[r2SCAN+U] La9Ni5O19 (Fmm2): calculated E_gap = 0.4 eV
[r2SCAN] Hf3MnN (Cmcm): calculated E_gap = 0.0 eV
[r2SCAN+rVV10] MgCdSe2 (P-4m2): calculated E_gap = 2.0 eV
[HSE06] Zn12ZrTi23O60 (Cm): calculated E_gap = 4.5 eV
[HSE06] CdSiN2 (Pna2_1): calculated E_gap = 2.9 eV
[r2SCAN] RuRh36Sn23 (R3), ISPIN = 1: calculated E_gap = 0.0 eV
[r2SCAN+rVV10] CoAl5 (I4/mcm): calculated E_gap = 0.0 eV
[HSE06] Be15CoO16 (Cm): calculated E_gap = 5.4 eV
[r2SCAN] La3Pd3Au2 (P-62m): calculated E_gap = 0.0 eV
[PBE0] PbGeF6 (P21/c), no spin: calculated E_gap = 7.7 eV
[HSE06] BPS4 (I222): calculated E_gap = 3.1 eV; vs experiment: BPS4 (alloy, Ibam): band gap 3.3 eV (UV-vis-NIR spectroscopy)
[HSE06] Lu4Ti3O12 (P-1): calculated E_gap = 4.4 eV
[r2SCAN+rVV10] Ag2GeTeS2 (Cc): calculated E_gap = 0.9 eV
[HSE06] LiMnI3 (C2/m): calculated E_gap = 4.2 eV
[an optimally tuned hybrid with spin-orbit coupling and HSE06's permittivity] PbTiO4 (I41md), permittivity: HSE06: calculated E_gap = 2.8 eV
[HSE06] SrZn2As2 (P-3m1): calculated E_gap = 1.1 eV
[DD-r2SCANH with spin-orbit coupling] Ba2SnS4 (P21/c): calculated E_gap = 3.6 eV
[DD-r2SCANH with spin-orbit coupling] ordered AgIn0.5Ga0.5TeSe (C2): calculated E_gap = 1.1 eV
[HSE06] LaP3O9 (C222_1): calculated E_gap = 7.5 eV
[HSE06] PdSn7W8O32 (C2): calculated E_gap = 1.9 eV
[HSE06] ordered Sr0.25Ca0.75MgSi2O6 (P2): calculated E_gap = 7.0 eV
[DD-r2SCANH with spin-orbit coupling] Ga4GeSb2Te (I-42m): calculated E_gap = 0.7 eV
[r2SCAN] Ba4Nb2O9 (P-62m): calculated E_gap = 3.9 eV
[QSGW] Cd4OS3 (Pmn2_1): calculated E_gap = 2.6 eV
[HSE06] Na2MgBr4 (Pbam): calculated E_gap = 5.2 eV
[r2SCAN+rVV10] InSb3O6 (R-3): calculated E_gap = 2.6 eV
[HSE06] GaSeCl (Pnnm): calculated E_gap = 3.7 eV
[HSE06] CdGeO3 ilmenite: calculated E_gap = 3.4 eV
[r2SCAN] cubic Ag2O (Pn-3m): calculated E_gap = 0.2 eV; vs experiment: band gap 1.46 eV (p-type)
[r2SCAN] FeRh36Sn23 (R3): calculated E_gap = 0.0 eV
[r2SCAN] zircon-type ThSiO4: calculated E_gap = 5.6 eV
[HSE06] Cs2S2 (Immm): calculated E_gap = 2.7 eV